Simulation summary

At the r2SCAN meta-GGA level, monoclinic NaNbS6 (space group Cc) shows an E_f of -0.77 eV per atom.
At the r2SCAN meta-GGA level, LaAg8Zn4 (space group I4/mmm) shows an E_f of -0.16 eV per atom.
According to r²SCAN+U, cubic perovskite KUO3 has an E_f of -3.18 eV per atom. Experimentally, it has a formation enthalpy of -1522.9 kJ/mol (powder, 298.15 K, solution calorimetry).
According to r²SCAN+rVV10, rhombohedral tin(IV) selenide (SnSe2) (space group R-3m) has an E_f of -0.44 eV per atom. Experiment gives SnSe2 (P-3m1) a formation enthalpy of -124.7 kJ/mol (298 K).
At the r2SCAN meta-GGA level, PtSbSe (space group P213) shows an E_f of -0.47 eV per atom.
According to r2SCAN meta-GGA, rosiaite (lead metaantimonate) has an E_f of -1.55 eV per atom.
According to r2SCAN meta-GGA, orthorhombic La2SnO2S3 (space group Pnma) has an E_f of -2.37 eV per atom.
At the r2SCAN meta-GGA level, orthorhombic MgZrN2 (space group Pnma) shows an E_f of -1.57 eV per atom.
According to r2SCAN meta-GGA, Y2VO4(AsO4) (space group I-4m2) has an E_f of -2.96 eV per atom.
According to r2SCAN meta-GGA, cubic Ba2ZnTeO6 (space group Fm-3m) has an E_f of -2.21 eV per atom.
At the r2SCAN meta-GGA level, trigonal CaBe2P2 (space group P-3m1) shows an E_f of -0.86 eV per atom.
According to r2SCAN meta-GGA, orthorhombic Y2GeNbN5 (space group Cmc21) has an E_f of -1.26 eV per atom.
At the r2SCAN meta-GGA level, TaAs (space group I41md) shows an E_f of -0.64 eV per atom.
At the r²SCAN+rVV10 level, tetragonal ordered Sr0.8Ca0.2Te (space group I4/mmm) shows an E_f of -2.01 eV per atom.
At the r2SCAN meta-GGA level, VPt3 (space group Pm-3m) shows an E_f of -0.52 eV per atom. In experiments on VPt3 (I4/mmm), the formation enthalpy is -110 kJ/mol (direct synthesis calorimetry at 1473 K).
According to r2SCAN meta-GGA, monoclinic Pd(SeO3)2 (space group P21/c) has an E_f of -0.69 eV per atom.
According to r²SCAN+rVV10, Ag2CdGeTe4 (space group I-4) has an E_f of -0.17 eV per atom.
At the r2SCAN meta-GGA level, orthorhombic ThFe2SiC (space group Cmcm) shows an E_f of -0.43 eV per atom.
At the r2SCAN meta-GGA level, monoclinic lithium hafnate (Li2HfO3) (space group C2/c) shows an E_f of -3.01 eV per atom. In experiments on it, the formation enthalpy is -1774 kJ/mol (monoclinic, 298 K).
According to r2SCAN meta-GGA, cubic Ca4Mg4Fe3H22 (space group P-43m) has an E_f of -0.47 eV per atom.
At the r²SCAN+rVV10 level, CsRbHgBr4 (space group P21/m) shows an E_f of -1.41 eV per atom.
At the r2SCAN meta-GGA level, triclinic Gd5Y11O24 (space group P1) shows an E_f of -3.82 eV per atom.
According to r2SCAN meta-GGA, rhombohedral TlBe2(BO3)F2 (space group R32) has an E_f of -2.78 eV per atom.
At the r²SCAN+U level, rhombohedral Ba2NiTe3O12 (space group R-3m) shows an E_f of -1.72 eV per atom.